Computed values

| formula | space group | system | method | remark | volume [Å³/atom] | measured |
|---|---|---|---|---|---|---|
| YMn2Sn2 | I4/mmm | - | PET-OMat-S (machine-learned potential) | not the ground state | 21 | - |
| yttrium iridium telluride (Y₄IrTe₃) | No. 139 | - | r2SCAN | - | 28 | - |
| La3In4Ge2 | C2/m | +3% biaxial strain in the (001) plane | HSE06 | - | 29 | - |
| MnAl₆Sn₂ intermetallic | No. 189 | - | r2SCAN | - | 18 | - |
| BaCaScNbO6 | R3 | - | HSE06 | - | 13 | - |
| C₂₀H₁₆Br₂ | No. 2 | ε_biax = +0.75% in the (001) plane | r²SCAN+D3(BJ) | - | 10 | unstrained C20H16Br2 (P-1): volume = 10.60 Å³/atom (133 K, diffraction) |
| Hf3MoC4 | I4/mmm | - | r2SCAN | - | 12 | - |
| Ca₈Rh intermetallic | No. 225 | - | vdW-DF-cx | - | 37 | - |